According to hybrid DFT (HSE06), BaHf(BO3)2 (space group R-3) has a theoretical band gap of 6.60 eV. According to hybrid DFT (HSE06), Cu4MgNb2Te8 (space group C222, #21) has a theoretical band gap of 1.45 eV. At the DD-RSH-CAM level, LiVO3 (space group C2/c, #15) shows a theoretical band gap of 6.67 eV. Experimentally, it has a band gap of 3.1 eV (powder, 295 K, diffuse reflectance). According to an optimally tuned hybrid with spin-orbit coupling, Li2GaGeO3N (space group Pmn21, #31) has a theoretical band gap of 4.37 eV. At the hybrid DFT (HSE06) level, RbScO2 (space group P63/mmc) shows a theoretical band gap of 5.09 eV. According to r²SCANh, TiTa2W3RuOs2Sn (space group P4/nmm) has a theoretical band gap of 0.00 eV. According to hybrid DFT (HSE06), CdTiO3 (space group Pnma) has a theoretical band gap of 3.75 eV. Experimentally, it has a band gap of 2.8 eV (powder, diffuse reflectance). At the hybrid DFT (HSE06) level, Be5PoTe4 (space group I-4m2) shows a theoretical band gap of 2.47 eV.